PtSiS (space group Pca2_1) by LAK (remark: doubtful: it includes the strain energy of another functional's geometry) -> E_f -0.78 eV/atom
In5AlP4As2 (space group P3m1), biaxially strained by +2.4% in the (0001) plane, cell otherwise fixed by DD-RSH-CAM -> calculated bandgap energy 1.02 eV
Al8P4As3Sb (space group P3m1), uniaxial [11-20] strain of -2.25%, laterally clamped by DFT-PBEsol (remark: without LO-TO splitting) -> top zone-centre optical mode 452 cm^-1
Cu3AsS4 (space group P-43m), -2% uniaxial strain along [110] by HISS -> volume 18.1 Å³/atom; vs measured: unstrained Cu3AsS4 (Pmn21): volume 18.46 Å³/atom (diffraction)
Hf2Mo (space group Cmcm), +1% [010] uniaxial strain by MACE-MPA-0 (machine-learned potential) -> volume 19.9 Å³/atom
La2ZrInO (space group P4/mmm) by MACE-MPA-0 (machine-learned potential) (remark: without LO-TO splitting) -> top zone-centre optical mode 281 cm^-1
Ni3Pb (space group P6_3/mmc) by DFT-PBEsol -> mean density of states in a window of roughly ±0.2 eV centred on E_F 0.693 states/eV per atom, shear modulus (VRH average) 60.02 GPa, Young's modulus (Voigt–Reuss–Hill average) 160.6 GPa, C11 241.9 GPa, C12 118.5 GPa, C13 119.8 GPa
Ni4CuAgAl2 (space group Cmmm) by DFT (LDA) (remark: doubtful: it includes the strain energy of another functional's geometry) -> E_f -0.31 eV/atom
Ca2HfSnO6 (space group C2/m) by DFT-PBEsol -> elastic Debye temperature θ_D 531.4 K
Ta2VC (space group P6_3/mmc), fixed Ta2AlC cell by HLE17 -> mean density of states in a window of roughly ±0.2 eV centred on E_F 0.603 states/eV per atom, spin polarization near E_F 30.61 %, maximum site-projected spin moment 2.217 μ_B
TiRhNiCu (space group Pmmm) by WC -> mean density of states in a window of roughly ±0.2 eV centred on E_F 0.274 states/eV per atom, mean Fermi speed 2.997 10⁵ m/s
MgRuIrSn (space group Imm2) by DFT (r2SCAN) -> lattice parameter a 4.446 Å, b-axis length 4.446 Å, c-axis length 6.288 Å, theoretical density 11.66 g/cc, ⟨d_NN⟩ 2.722 Å, average distance from Mg to its 8 nearest neighbors 2.723 Å
CaLaS2 (space group R-3m) by DFT (LDA) -> calculated bandgap energy 0.00 eV
tetragonal GeO2, +0.8% [001] uniaxial strain by GW (G₀W₀@r2SCAN) -> calculated bandgap energy 4.09 eV; vs measured: unstrained GeO2 (rutile, P42/mnm): band gap 4.68 eV (10 K, optical absorption)
TiRhNi2 (space group I4/mmm), fixed TiRhCu2 cell by DFT (r2SCAN) (remark: without LO-TO splitting) -> top zone-centre optical mode 224 cm^-1
Nb4Rh4SbP3 (space group P-43m) by r2SCAN+rVV10 -> calculated bandgap energy 0.00 eV
Ta2S5 (space group C2/c) by DFT (r2SCAN) -> theoretical density 5.668 g/cc, ⟨d_NN⟩ 2.300 Å, lattice parameter a 15.17 Å, b-axis length 6.234 Å, c-axis length 6.718 Å, lattice parameter β (conventional cell) 105.6 °
PdPt3Sn4 (space group Pm) by rMS-RPBEl -> volume 19.4 Å³/atom
MgHgSiGeAs4 (space group I-4) by hybrid DFT (HSE06) -> theoretical density 5.336 g/cc, ⟨d_NN⟩ 2.440 Å, lattice parameter a 5.920 Å, c-axis length 11.11 Å, average distance from Si to its 4 nearest neighbors 2.364 Å, average distance from Ge to its 4 nearest neighbors 2.443 Å
CaRhSi3 (space group I4mm) by PET-OMAD-S (machine-learned potential) (remark: without LO-TO splitting) -> top zone-centre optical mode 370 cm^-1
BaCu2Te2 (space group P-3m1) by hybrid DFT (HSE06) (remark: without LO-TO splitting) -> top zone-centre optical mode 132 cm^-1
cubic CaSiO3 perovskite (space group Pm-3m), (110) plane strained biaxially by +4.5% by DFT (LDA) -> strain energy E_s 56.84 meV atom⁻¹, avg. in-plane stress (+ = tension) 21.36 GPa
HfPb2GeO8 (space group Cmm2) by DFT (r2SCAN) -> E_f -1.82 eV/atom
CdSnN2 (space group I-42d) by r2SCAN-L -> volume 15.8 Å³/atom
ordered Hg0.5Cd0.5Te (space group P3m1) by rVV10 -> lowest optical phonon frequency at Γ (imaginary shown as negative) -40.13 cm^-1
CaNi3B (space group P4mm), on the lattice of CaPt3B by DFT-PBEsol (remark: doubtful: a control may not isolate what it is meant to, or may not be quite as described) -> mean density of states in a window of roughly ±0.2 eV centred on E_F 0.624 states/eV per atom
CuNiGe3O8 (space group Cm) by DFT-PBEsol -> volume 10.3 Å³/atom
Sc2In2AlN5 (space group R-3m), under 1.5 GPa by DFT (r2SCAN) -> lowest optical phonon frequency at Γ (imaginary shown as negative) 97.81 cm^-1, Tr(κ_L)/3 at 300 K 8.629 W m⁻¹ K⁻¹, κ_lat ⊥ c at 300 K 9.599 W m⁻¹ K⁻¹, c-axis phonon thermal conductivity κ_ph at T = 300 K 6.689 W m⁻¹ K⁻¹, average lattice thermal conductivity of the isotopically pure crystal at 300 K 8.637 W m⁻¹ K⁻¹
stannite Cu2CdGeSe4, (001) plane strained biaxially by -3.6% by GAM (remark: without LO-TO splitting) -> top zone-centre optical mode 250 cm^-1; vs measured: unstrained Cu2CdGeSe4 (Pmn21): highest zone-centre phonon 277 cm⁻¹ (powder, 295 K, micro-Raman)
RuBr3 (space group C2/m) by DFT (LDA) -> magnetization M 0.25 μ_B/atom
LaAg2GeSi (space group I4mm), (001) plane strained biaxially by +2.4% by r2SCAN-L -> mean density of states in a window of roughly ±0.2 eV centred on E_F 0.288 states/eV per atom, strain energy E_s 8.816 meV atom⁻¹, avg. in-plane stress (+ = tension) 2.884 GPa
Zn2Si2PAs3 (space group C2) by GW (G₀W₀@r2SCAN) -> calculated bandgap energy 1.74 eV